Calculated properties

Crystal, Space group, System, Functional, Result, experiment
orthoferrite SmFeO₃, Pnma, -, PBEsol, ΔHf -2.5 eV atom⁻¹, formation enthalpy = -1367 kJ/mol (compiled experimental thermochemistry)
ZnAl₂O₄ spinel, -, -, PBE+D3, K0 197 GPa, "bulk modulus = 201.7 GPa (gahnite, powder, isothermal, third-order Birch-Murnaghan, unusually high K' = 7.62)"
BaHgS₂, Pmc2₁, geometry from r2SCAN plus rVV10 nonlocal correlation, "G0W0 from r2SCAN, plus r2SCAN's shift by spin-orbit coupling", theoretical smallest direct gap 2.27 eV, -
α-TeO₂, -, -, r²SCAN, unit-cell edge length a 4.842 angstrom; lattice constant c 7.697 angstrom, "a = 4.809, c = 7.61 Å (powder X-ray diffraction)"